Computed values

When a neutral O-site vacancy (V(O)) in orthorhombic KBa4O5 [Immm] (O-rich conditions) is calculated with r2SCAN+rVV10, the E_form is 0.82 eV.
As measured, CsLaZnTe3 (Cmcm) has a volume of 37.97 Å³/atom (153 K, diffraction). We ran r²SCAN on orthorhombic CsLaZnTe3 [Cmcm] and found that its volume per atom is 39.7 Å³/atom.
We ran r²SCAN on tetragonal aluminum arsenate [I-4] and found that its calculated lowest direct bandgap is 5.30 eV.
Measurements on AlF3 (Cmcm) find a volume of 12.36 Å³/atom (diffraction). We ran r²SCAN on β-aluminum fluoride and found that its volume per atom is 12.2 Å³/atom.
We ran r²SCAN on rhombohedral Mn2Co4GaGe [R-3m] (remark: 47% if the elements aren't told apart) and found that its Wulff area ratio A_{hkl}/A_total for the dominant form is 24 %.
We ran r2SCAN+rVV10 on orthorhombic TaIrSi [Pnma] and found that its G is 143 GPa and its elastic modulus is 368 GPa.
When Cu8As [Cmcm] is calculated with r²SCAN, the ΔEf is 0.04 eV per atom.
We ran r2SCAN+rVV10 on the (130) surface plane of orthorhombic Ba2MgP2 [Cmc21] and found that its E_surf is 0.71 J m-2.